Ga4AlNAs4 (space group R3m)
functional: DFT (PBEsol)
density of states within about 0.2 eV of the Fermi energy: 0.071 states/eV per atom

Hf3Zn2Sn (space group P4/mmm)
functional: DFT (r2SCAN)
basal-plane resistivity due to electron-phonon scattering at room temperature: 33.31 μΩ-cm
phonon-limited resistivity along the c axis at room temperature: 90.69 μΩ-cm
λep: 0.514
electron MFP at room temperature: 3.792 nm

AuAgIn3Sn (space group Pmm2), at 1.5 GPa
functional: DFT (PBEsol)
lowest optical-branch frequency at the BZ center (negative for an imaginary mode): 51.12 cm⁻¹

Nb5Cr (space group Cmmm), at 5 GPa
functional: PET-OMat-S (machine-learned potential)
remark: without LO-TO splitting
highest phonon wavenumber at q = 0 (without LO–TO splitting): 255 cm⁻¹

SrAl2Te4 (space group I422), -0.75% biaxial strain in the (001) plane
functional: DFT (r2SCAN)
strain perpendicular to the (001) plane: 0.309 %

Al3AsSb2 (space group P3m1)
functional: TPSS
electron band mass: 0.11 m0

CdSb-type zinc monoarsenide
functional: DFT (r2SCAN)
lowest optical-branch frequency at the BZ center (negative for an imaginary mode): 57.48 cm⁻¹
directionally averaged lattice thermal conductivity κL at room temperature: 3.395 W/m·K
isotopically pure lattice thermal conductivity κ_pure at room temperature, averaged over x, y and z: 3.412 W/m·K
measured: thermal conductivity = 2 W/(m K) (295 K, total conductivity measured at 2-400 K)

NaAcPb2S4 (space group I4/mmm)
functional: MACE-MPA-0 (machine-learned potential)
E_f: -1.20 eV atom⁻¹

Rh (elemental rhodium) (space group R-3m)
functional: GFN1-xTB (tight binding)
average volume per atom: 14.3 Å3/atom
measured: Rh (Fm-3m): volume = 13.75 Å³/atom (diffraction)

Pt2CuAl3 (space group P-3m1)
functional: DFT (PBEsol)
lowest optical-branch frequency at the BZ center (negative for an imaginary mode): 58.31 cm⁻¹

Ti2FeH2 (space group I4/mmm)
functional: hybrid DFT (HSE06)
remark: without LO-TO splitting
highest phonon wavenumber at q = 0 (without LO–TO splitting): 1323 cm⁻¹

InGa4Sb3As2 (space group R3m)
functional: hybrid DFT (HSE06)
calculated bandgap energy: 0.00 eV

ordered AlP0.25As0.25Sb0.5 (space group R3m)
functional: DFT (PBEsol)
incompressibility: 63 GPa

ZrSe2 (space group R-3m)
functional: optB88-vdW
remark: without LO-TO splitting
highest phonon wavenumber at q = 0 (without LO–TO splitting): 239 cm⁻¹

chalcopyrite CuGaS2 (space group I-42d)
functional: DFT (r2SCAN)
E_f: -0.72 eV atom⁻¹

MgGeAs2 (magnesium germanium diarsenide) (space group I-42d), at 4.5 GPa
functional: hybrid DFT (HSE06)
calculated bandgap energy: 1.72 eV

spinel MgV2O4 (space group Fd-3m), -1.6% uniaxial strain along [001]
functional: DFT-LDA
remark: not the ground state
magnetic moment: 0.55 Bohr magnetons per atom

ordered ZnS0.6Se0.2Te0.2 (space group R3m)
functional: DFT (r2SCAN)
average volume per atom: 21.9 Å3/atom

ordered Ta0.5Nb0.5As0.5P0.5 (space group Pmm2), -3% biaxial strain in the (001) plane, other dimensions held
functional: SevenNet-l3i5 (machine-learned potential)
lowest optical-branch frequency at the BZ center (negative for an imaginary mode): 60.48 cm⁻¹

WSe2 (tungsten(IV) selenide) (space group P6_3mc)
functional: HSE06+D3(BJ)
remark: doubtful: it includes the strain energy of another functional's geometry
relative energy vs. the 2H polytype: 8.00 meV per atom

Pt10CuNi (space group Imm2)
functional: DFT (PBEsol)
average volume per atom: 14.5 Å3/atom

ordered In0.75Al0.25Sb0.75As0.25 (space group Cm)
functional: hybrid DFT (HSE06)
mean In–neighbor distance (4 nearest neighbors): 2.783 Å

AlB2N3 (space group P63mc), at 4 GPa
functional: DFT (PBEsol)
lowest optical-branch frequency at the BZ center (negative for an imaginary mode): 117.7 cm⁻¹
directionally averaged lattice thermal conductivity κL at room temperature: 119.5 W/m·K
lattice thermal conductivity κ⊥ (normal to c) at room temperature: 142.7 W/m·K
c-axis κ_lat at room temperature: 73.26 W/m·K
isotopically pure lattice thermal conductivity κ_pure at room temperature, averaged over x, y and z: 127.4 W/m·K

VFeSb (space group F-43m)
functional: DFT (PBEsol)
calculated bandgap energy: 0.32 eV

NaAlGeO4 (space group I-4)
functional: SCAN+rVV10
average volume per atom: 13.7 Å3/atom

VZnGa2 (space group P4/mmm)
functional: DFT (PBEsol)
incompressibility: 125 GPa

Cd2BiSbO6 (space group R-3), on the lattice of Zn2BiSbO6
functional: DFT (PBEsol)
remark: without LO-TO splitting
highest phonon wavenumber at q = 0 (without LO–TO splitting): 707 cm⁻¹

Mg2Ti3Ag (space group P4/mmm)
functional: PET-OMat-S (machine-learned potential)
average volume per atom: 18.4 Å3/atom

Hf2TiS3Se3 (space group P3m1)
functional: r2SCAN+rVV10
average volume per atom: 22.8 Å3/atom

InGeSbSe4 (space group R3m), +2.25% shear strain between [11-20] and [0001]
functional: rVV10
strain energy: 0.647 meV per atom
shear stress τ: 0.349 GPa

L12 ZrPt3 (space group Pm-3m)
functional: DFT (r2SCAN)
λep: 0.066
electron MFP at room temperature: 93.35 nm

Ge3Si11 (space group I-4m2), on the lattice of Sn3Si11
functional: GW (G0W0@r2SCAN)
calculated bandgap energy: 1.16 eV